Computed values

Formula	Space group	System	observed	Method	Remark	Mean atomic volume [Å3/atom]
La4Al3FeO12	Im-3m	-1.2% biaxial strain in the (001) plane	-	DFT-r2SCAN	-	10.8
ferroelectric LiTaO3	R3c	-	volume = 10.56 Å³/atom (diffraction)	DFT-PBEsol	-	10.4
NaNbS2	P6_3/mmc, #194	-	volume = 17.81 Å³/atom (diffraction)	DFT-PBE	-	18.2
ordered Si0.25Ge0.75C	P-43m, #215	+1% uniaxial strain along [001]	-	GFN1-xTB (tight binding)	-	12.1
Pb2Si	Imm2, #44	-	-	DFT-PBEsol	-	33.9
TiNiGe2	Pmn2_1, #31	-2.25% biaxial strain in the (001) plane	-	DFT (LDA)	-	13.5
NbMo2S3Se3	P3m1, #156	+1.5% biaxial strain in the (0001) plane	-	GFN1-xTB (tight binding)	doubtful: it relaxed to a cell whose proportions differ from the given one's by over 8%	18.4
GeFe2O4	Fd-3m, #227	no spin	GeFe2O4 (Fd-3m): volume = 10.63 Å³/atom (diffraction)	DFT-PBEsol	-	9.8
ordered Cd0.5Zn0.5Te	P3m1, #156	-0.75% biaxial strain in the (0001) plane	-	DFT-PBE	-	32.5
Y2CoTiO6	Fm-3m, #225	-	-	DFT-PBEsol	-	10.7
Hf3Nb2N5	R-3m, #166	+1% uniaxial strain along [1-100]	-	DFT-PBEsol	-	11.0
InGa2Bi3	I-4m2, #119	+3% biaxial strain in the (001) plane	-	PET-OMAD-S (machine-learned potential)	-	34.4
CuAu-ordered GaP0.5As0.5	-	-	-	DFT (LDA)	-	20.9
Pd2Ge	P6_3/mmc, #194	at 10 GPa	-	PET-OMat-S (machine-learned potential)	-	14.5
Pd2SeTe	P-6m2	+2% biaxial strain in the (0001) plane	-	PET-MAD-S 1.6 (machine-learned potential)	-	20.6
In2SbCl	R-3m, #166	-	-	PET-OMat-S (machine-learned potential)	-	31.3
ordered LiSrP0.5As0.5	Pmm2, #25	-	-	DFT-PBE	-	23.5
GeSi5	Cm, #8	+2.4% biaxial strain in the (001) plane	-	GFN1-xTB (tight binding)	-	24.8
PbGeSi4	P3m1, #156	-	-	PET-MAD-S 1.6 (machine-learned potential)	-	23.7
HgZnS2	P3m1	-	-	DFT (LDA)	-	21.4
Ni3Al4	C2/m, #12	-2.4% uniaxial strain along [100]	-	EAM (force field)	-	13.8
ordered Mo0.5W0.5S2	P-6m2, #187	-	-	rev-vdW-DF2	-	17.9
Fe2Co3Cu3	P4mm, #99	+3.6% biaxial strain in the (001) plane	-	SevenNet-0 (machine-learned potential)	-	11.6
PdPtSe4O10	P-1, #2	+2.4% uniaxial strain along [001]	-	rVV10	-	15.0
NdOCl	P4/nmm	+1.5% uniaxial strain along [100]	unstrained NdOCl (P4/nmm): volume = 18.25 Å³/atom (diffraction)	PET-OMat-S (machine-learned potential)	-	19.0
KLaSn2Se6	P4/mmm, #123	-	-	DFT-PBEsol	-	28.7
B1 titanium carbide	-	-	volume = 10.13 Å³/atom (diffraction)	DFT (LDA)	-	9.6
ordered K0.5Li0.5Te	P6_3/mmc, #194	at 1.5 GPa	-	DFT-r2SCAN	-	32.7
PdRu3	Pm-3m, #221	-	-	DFT-r2SCAN	-	13.8
Ba3Zr2SnO9	Cmmm	at 10 GPa	-	PET-OMAD-S (machine-learned potential)	-	13.6
ordered Sc0.6In0.4N	C2/m, #12	-	-	DFT-PBEsol	-	11.8
ordered Zr0.5Ti0.5Nb2N3	C2, #5	-	-	DFT-r2SCAN	-	10.8